Calculated properties

1. V$_{3}$Cr$_{2}$ (I4/mmm): SevenNet-l3i5 (machine-learned potential) elastic modulus C$_{44}$ 40.47 GPa, ν$_{VRH}$ 0.398, longitudinal acoustic velocity (polycrystalline average) 6.749 km/s, isotropic aggregate V$_{S}$ 2.779 km/s, elastic Debye temperature θ$_{D}$ 403.2 K
2. CaZrSO$_{6}$ (P312): PET-OMat-S (machine-learned potential) elastic modulus C$_{44}$ 36.36 GPa, ν$_{VRH}$ 0.302, longitudinal acoustic velocity (polycrystalline average) 6.673 km/s, isotropic aggregate V$_{S}$ 3.555 km/s, elastic Debye temperature θ$_{D}$ 510.6 K
3. NbCd$_{3}$ (Pm$\bar{3}$m): PBEsol elastic modulus C$_{44}$ 71.96 GPa, ν$_{VRH}$ 0.287, longitudinal acoustic velocity (polycrystalline average) 4.449 km/s, isotropic aggregate V$_{S}$ 2.431 km/s, elastic Debye temperature θ$_{D}$ 302.4 K
4. Ti$_{4}$Si$_{2}$CN (P$\bar{3}$m1): MACE-MPA-0 (machine-learned potential) elastic modulus C$_{44}$ 131.9 GPa, ν$_{VRH}$ 0.241, longitudinal acoustic velocity (polycrystalline average) 8.471 km/s, isotropic aggregate V$_{S}$ 4.949 km/s, elastic Debye temperature θ$_{D}$ 701.0 K
5. Ca$_{3}$Cu$_{2}$Zn$_{2}$P$_{4}$ (P$\bar{3}$m1): PET-OMAD-S (machine-learned potential) elastic modulus C$_{44}$ 40.18 GPa, ν$_{VRH}$ 0.230, longitudinal acoustic velocity (polycrystalline average) 5.819 km/s, isotropic aggregate V$_{S}$ 3.446 km/s, elastic Debye temperature θ$_{D}$ 432.6 K
6. Hg$_{4}$S$_{3}$Se (P3m1): Stillinger-Weber (force field) elastic modulus C$_{44}$ 20.44 GPa, ν$_{VRH}$ 0.341, longitudinal acoustic velocity (polycrystalline average) 3.461 km/s, isotropic aggregate V$_{S}$ 1.699 km/s, elastic Debye temperature θ$_{D}$ 192.2 K
7. Mn$_{2}$Co$_{4}$AlSi (R$\bar{3}$m): PET-OMat-S (machine-learned potential) elastic modulus C$_{44}$ 92.61 GPa, ν$_{VRH}$ 0.269, longitudinal acoustic velocity (polycrystalline average) 6.776 km/s, isotropic aggregate V$_{S}$ 3.811 km/s, elastic Debye temperature θ$_{D}$ 561.5 K
8. Co (Pm-3n): PBEsol elastic modulus C$_{44}$ 46.82 GPa, largest on-site spin moment 1.746 μ_B, ν$_{VRH}$ 0.351, longitudinal acoustic velocity (polycrystalline average) 6.050 km/s, isotropic aggregate V$_{S}$ 2.895 km/s, elastic Debye temperature θ$_{D}$ 440.9 K [experimental value: Co (P63/mmc): ordered moment = 1.71 μB (powder, for Co), Poisson's ratio = 0.32 (single crystal, Voigt-Reuss average of measured single-crystal constants), transverse speed of sound = 3000 m/s; Co (hcp, P63/mmc): longitudinal speed of sound = 5730 m/s (293 K); Co (phase not stated): Debye temperature = 385 K (100 to 300 K, calorimetric, chosen to fit specific heat at 100-300 K)]
9. Sc$_{2}$Rh$_{4}$GaAl (P4/mmm): MACE-MPA-0 (machine-learned potential) elastic modulus C$_{44}$ 90.16 GPa, ν$_{VRH}$ 0.304, longitudinal acoustic velocity (polycrystalline average) 5.809 km/s, isotropic aggregate V$_{S}$ 3.081 km/s, elastic Debye temperature θ$_{D}$ 414.6 K
10. MnFe2Al4 (R-3m): PET-OMat-S (machine-learned potential) (remark: not the ground state) elastic modulus C$_{44}$ 23.40 GPa, ν$_{VRH}$ 0.337, longitudinal acoustic velocity (polycrystalline average) 6.199 km/s, isotropic aggregate V$_{S}$ 3.075 km/s, elastic Debye temperature θ$_{D}$ 431.0 K
11. Ta$_{2}$W$_{4}$Mo (R$\bar{3}$m): PET-OMat-S (machine-learned potential) elastic modulus C$_{44}$ 114.9 GPa, ν$_{VRH}$ 0.321, longitudinal acoustic velocity (polycrystalline average) 4.856 km/s, isotropic aggregate V$_{S}$ 2.492 km/s, elastic Debye temperature θ$_{D}$ 325.6 K
12. K3TeF (Pm-3m): PBEsol elastic modulus C$_{44}$ 13.76 GPa, ν$_{VRH}$ 0.227, longitudinal acoustic velocity (polycrystalline average) 3.736 km/s, isotropic aggregate V$_{S}$ 2.220 km/s, elastic Debye temperature θ$_{D}$ 239.7 K
13. UFe5Si3 (P4/mmm): PET-OMat-S (machine-learned potential) elastic modulus C$_{44}$ 124.9 GPa, ν$_{VRH}$ 0.237, longitudinal acoustic velocity (polycrystalline average) 6.233 km/s, isotropic aggregate V$_{S}$ 3.659 km/s, elastic Debye temperature θ$_{D}$ 515.3 K
14. Cs$_{2}$LuScS$_{4}$ (R$\bar{3}$m): SevenNet-0 (machine-learned potential) elastic modulus C$_{44}$ 20.95 GPa, ν$_{VRH}$ 0.270, longitudinal acoustic velocity (polycrystalline average) 4.009 km/s, isotropic aggregate V$_{S}$ 2.252 km/s, elastic Debye temperature θ$_{D}$ 247.4 K
15. V$_{2}$ReAl (P4$_{2}$/mmc): PET-OMat-S (machine-learned potential) elastic modulus C$_{44}$ 79.74 GPa, ν$_{VRH}$ 0.301, longitudinal acoustic velocity (polycrystalline average) 5.875 km/s, isotropic aggregate V$_{S}$ 3.137 km/s, elastic Debye temperature θ$_{D}$ 432.7 K
16. Ag$_{4}$TeO$_{5}$ (I4/m): PET-OMAD-S (machine-learned potential) elastic modulus C$_{44}$ 31.96 GPa, ν$_{VRH}$ 0.347, longitudinal acoustic velocity (polycrystalline average) 4.170 km/s, isotropic aggregate V$_{S}$ 2.019 km/s, elastic Debye temperature θ$_{D}$ 282.8 K
17. RbAuF$_{6}$ (R$\bar{3}$m): PET-MAD-S 1.6 (machine-learned potential) elastic modulus C$_{44}$ 6.68 GPa, ν$_{VRH}$ 0.275, longitudinal acoustic velocity (polycrystalline average) 2.497 km/s, isotropic aggregate V$_{S}$ 1.391 km/s, elastic Debye temperature θ$_{D}$ 181.3 K
18. Na2ThAs2 (P-3m1), on the lattice of Na2ThP2: MACE-MPA-0 (machine-learned potential) elastic modulus C$_{44}$ 27.49 GPa, ν$_{VRH}$ 0.326, longitudinal acoustic velocity (polycrystalline average) 4.124 km/s, isotropic aggregate V$_{S}$ 2.097 km/s, elastic Debye temperature θ$_{D}$ 239.9 K
19. PtPdTe$_{3}$Se (P3m1): PET-OMAD-S (machine-learned potential) elastic modulus C$_{44}$ 26.72 GPa, ν$_{VRH}$ 0.323, longitudinal acoustic velocity (polycrystalline average) 3.347 km/s, isotropic aggregate V$_{S}$ 1.712 km/s, elastic Debye temperature θ$_{D}$ 201.4 K
20. Ti$_{6}$CSb (R$\bar{3}$): MACE-MPA-0 (machine-learned potential) elastic modulus C$_{44}$ 49.91 GPa, ν$_{VRH}$ 0.303, longitudinal acoustic velocity (polycrystalline average) 6.133 km/s, isotropic aggregate V$_{S}$ 3.261 km/s, elastic Debye temperature θ$_{D}$ 429.8 K
21. NdSb$_{2}$O$_{4}$Cl (P4/mmm): MACE-MPA-0 (machine-learned potential) elastic modulus C$_{44}$ 2.26 GPa, ν$_{VRH}$ 0.381, longitudinal acoustic velocity (polycrystalline average) 4.108 km/s, isotropic aggregate V$_{S}$ 1.804 km/s, elastic Debye temperature θ$_{D}$ 238.1 K
22. Ca$_{3}$AsClBr$_{2}$ (P4/mmm): PET-OMat-S (machine-learned potential) elastic modulus C$_{44}$ 17.73 GPa, ν$_{VRH}$ 0.223, longitudinal acoustic velocity (polycrystalline average) 4.585 km/s, isotropic aggregate V$_{S}$ 2.736 km/s, elastic Debye temperature θ$_{D}$ 292.1 K
23. ZrNb$_{3}$Fe (R3m): PET-OMat-S (machine-learned potential) elastic modulus C$_{44}$ 47.76 GPa, ν$_{VRH}$ 0.382, longitudinal acoustic velocity (polycrystalline average) 4.818 km/s, isotropic aggregate V$_{S}$ 2.105 km/s, elastic Debye temperature θ$_{D}$ 273.2 K
24. LaYSbBi (R3m): PET-OMAD-S (machine-learned potential) elastic modulus C$_{44}$ 40.32 GPa, ν$_{VRH}$ 0.332, longitudinal acoustic velocity (polycrystalline average) 3.304 km/s, isotropic aggregate V$_{S}$ 1.658 km/s, elastic Debye temperature θ$_{D}$ 174.1 K
25. TiMo$_{2}$Si$_{3}$C$_{6}$ (P3m1): PET-OMat-S (machine-learned potential) elastic modulus C$_{44}$ 28.24 GPa, ν$_{VRH}$ 0.358, longitudinal acoustic velocity (polycrystalline average) 7.702 km/s, isotropic aggregate V$_{S}$ 3.624 km/s, elastic Debye temperature θ$_{D}$ 535.4 K
26. Ca$_{2}$PdAu$_{3}$Ga$_{2}$ (P3m1): MACE-MPA-0 (machine-learned potential) elastic modulus C$_{44}$ 28.64 GPa, ν$_{VRH}$ 0.310, longitudinal acoustic velocity (polycrystalline average) 3.182 km/s, isotropic aggregate V$_{S}$ 1.671 km/s, elastic Debye temperature θ$_{D}$ 202.1 K
27. CaGeSeO$_{6}$ (P312): SevenNet-l3i5 (machine-learned potential) elastic modulus C$_{44}$ 40.77 GPa, ν$_{VRH}$ 0.292, longitudinal acoustic velocity (polycrystalline average) 6.406 km/s, isotropic aggregate V$_{S}$ 3.475 km/s, elastic Debye temperature θ$_{D}$ 501.9 K
28. MnPd$_{5}$Sb (P4/mmm): MACE-MPA-0 (machine-learned potential) elastic modulus C$_{44}$ 68.58 GPa, ν$_{VRH}$ 0.330, longitudinal acoustic velocity (polycrystalline average) 4.460 km/s, isotropic aggregate V$_{S}$ 2.248 km/s, elastic Debye temperature θ$_{D}$ 291.4 K
29. Zr$_{2}$Ta$_{5}$ (I4/mmm): EAM (force field) elastic modulus C$_{44}$ 76.12 GPa, ν$_{VRH}$ 0.346, longitudinal acoustic velocity (polycrystalline average) 4.209 km/s, isotropic aggregate V$_{S}$ 2.041 km/s, elastic Debye temperature θ$_{D}$ 254.8 K
30. Ga$_{2}$AlAs$_{2}$Bi (P3m1): PET-OMAD-S (machine-learned potential) elastic modulus C$_{44}$ 23.52 GPa, ν$_{VRH}$ 0.291, longitudinal acoustic velocity (polycrystalline average) 3.933 km/s, isotropic aggregate V$_{S}$ 2.135 km/s, elastic Debye temperature θ$_{D}$ 240.9 K
31. Cd$_{2}$Sn$_{3}$S$_{3}$Se$_{2}$ (R$\bar{3}$m): MACE-MPA-0 (machine-learned potential) elastic modulus C$_{44}$ 23.76 GPa, ν$_{VRH}$ 0.355, longitudinal acoustic velocity (polycrystalline average) 3.821 km/s, isotropic aggregate V$_{S}$ 1.810 km/s, elastic Debye temperature θ$_{D}$ 208.8 K
32. KPtH$_{3}$ (P6$_{3}$/mmc): PBEsol elastic modulus C$_{44}$ 5.95 GPa, ν$_{VRH}$ 0.281